revPBE gives ordered Sc0.5In0.5N [Pmmm, #47] (remark: doubtful) a mh* (harmonic average over directions) of 0.554 m₀.
rev-vdW-DF2 predicts that HfPtS4 [P2/m, #10] has a mh* (harmonic average over directions) of 0.590 m₀.
As measured, CdTe (F-43m) has a volume of 34.01 Å³/atom (diffraction). PBEsol gives cinnabar CdTe [P3_121, #152] a volume of 30.1 A^3/atom.
GFN1-xTB (tight binding) predicts that As2In4NP [Pm, #6] (+1.2% uniaxial strain along [010]) has an energy relative to the unstrained structure of 0.668 meV/atom and a uniaxial stress (tension positive) of 0.728 GPa.
PBEsol predicts that a sheet of AsNbSe4 has a lattice parameter a of 3.450 Å, a length of lattice vector b of 6.320 Å, an average nearest-neighbour interatomic distance of 2.527 Å and a vertical height h between the lowest and highest atoms of 3.413 Å.
PBE gives Ce2S2Te [P-3m1] (remark: without LO-TO splitting) a highest Γ-point phonon frequency of 250 1/cm.
PBEsol gives Li12MoN8Re [P-4m2, #115] a formation energy from the elements of -0.74 eV/atom.
HSE06 predicts that Be3HgO4 [I-42m] has a theoretical band gap Eg of 3.10 eV.
PBEsol gives Ag2Ge2O3 [R-3m, #166] (at 6 GPa) (remark: doubtful) a theoretical band gap Eg of 0.68 eV.
r²SCAN predicts that As3PS12Zr2 [Pm, #6] has a lattice parameter a of 6.995 Å, a length of lattice vector b of 9.656 Å, a cell parameter along the c axis of 7.190 Å, a D_calc of 2.815 g/cc, an average nearest-neighbour interatomic distance of 2.165 Å and a conventional unit-cell parameter β of 91.80 °.
PBE gives Br2Li4Se2Sr [P4/mmm, #123] (+1.5% uniaxial strain along [110]) a lattice parameter a of 4.583 Å, a cell parameter along the c axis of 11.27 Å, a D_calc of 3.040 g/cc, an average nearest-neighbour interatomic distance of 2.649 Å, a distance from bromine to the closest atom in its first coordination shell of 2.878 Å and a longest Br bond length in the first coordination shell of 3.269 Å.
Measurements on Mg0.25Zn0.75O (alloy, P63mc) find a band gap of 3.83 eV (film, optical absorption). PBE predicts that ordered Mg0.25Zn0.75O [P3m1, #156] (-1% uniaxial strain along [0001]) has a theoretical direct band gap of 1.159 eV.
PBEsol gives CaMnBi2 [P4/nmm] (remark: not the ground state) a net spin moment of 0.90 μB/atom.
PBE predicts that Bi5CrSc10 [I422, #97] has a largest local spin magnetic moment μ_spin of 2.500 μB.
vdW-DF-cx gives GeSc4Te7 [P-3m1, #164] a formation energy from the elements of -1.05 eV/atom.
PBEsol predicts that CdGa2Li [P2/m, #10] has a volume of 17.4 A^3/atom.
PBEsol gives AsClMg2 [R3m, #160] (+3% biaxial strain in the (0001) plane) a volume of 26.2 A^3/atom.
PET-OMat-S (machine-learned potential) predicts that LaPdCu4 [R3m] has a volume of 16.3 A^3/atom.
MACE-MPA-0 (machine-learned potential) gives Ta4NbV3C4 [Pm] a formation energy from the elements of -0.55 eV/atom.
PBEsol predicts that cubic SZn (-3.6% biaxial strain in the (001) plane, other dimensions held) has an average nearest-neighbour interatomic distance of 2.265 Å, a distance from zinc to the closest atom in its first coordination shell of 2.265 Å and a longest Zn bond length in the first coordination shell of 2.265 Å.
PBEsol gives ordered Hg0.5Zn0.5S [P3m1, #156] (-3% uniaxial strain along [11-20]) a lattice parameter a of 3.958 Å, a cell parameter along the c axis of 6.619 Å, a D_calc of 6.244 g/cc, an average nearest-neighbour interatomic distance of 2.368 Å, a distance from zinc to the closest atom in its first coordination shell of 2.306 Å and a longest Zn bond length in the first coordination shell of 2.387 Å.
PBEsol predicts that Co3Pt2Cu3 [P4mm] has a volume of 12.1 A^3/atom.
r²SCAN predicts that HfO8TiZr2 [Cm, #8] (-1.2% uniaxial strain along [100]) has a volume of 13.5 A^3/atom.
optB88-vdW predicts that SrMg2 [I4/mmm] has a density of states N(E) averaged over approximately EF ± 0.4 eV of 0.691 states/eV per atom.
PET-OMat-S (machine-learned potential) predicts that Cd2HgTe3 [Imm2] has a volume of 36.6 A^3/atom.
PBE+U predicts that CoLa4O7 [C2/m, #12] has a net spin moment of 0.00 μB/atom.
mBJ predicts that MgZn2Te3 [Imm2] (+2% biaxial strain in the (001) plane) has an electron band mass of 0.19 m₀.
PBE gives B2CSe [P3m1] a theoretical direct band gap of 3.304 eV.
Measurements on TiSi (Pnma) find a = 6.55, b = 3.64, c = 4.99 Å (published cell of synthetic TiSi, on the paper's own axes). Measurements on unstrained TiSi (FeB type, Pnma) find a density of 4.34 g/cm³. LDA gives FeB-type TiSi [Pnma] (-3.6% uniaxial strain along [100]) a lattice parameter a of 6.179 Å, a length of lattice vector b of 3.646 Å, a cell parameter along the c axis of 4.962 Å, a D_calc of 4.512 g/cc, an average nearest-neighbour interatomic distance of 2.456 Å and a distance from titanium to the closest atom in its first coordination shell of 2.525 Å.
MACE-MPA-0 (machine-learned potential) predicts that LiNbO3-type MgO3Si (+3% uniaxial strain along [0001], other dimensions held) has an energy relative to the unstrained structure of 8.337 meV/atom and a uniaxial stress (tension positive) of 9.955 GPa.
PBEsol predicts that AlCNbTi [P-6m2, #187] (+2% uniaxial strain along [0001]) has an average strain perpendicular to the loading direction of -0.412 %.
RPBE predicts that Al8Cu2RhTi [P422, #89] (remark: doubtful: it includes the strain energy of another functional's geometry) has a formation energy from the elements of -0.18 eV/atom.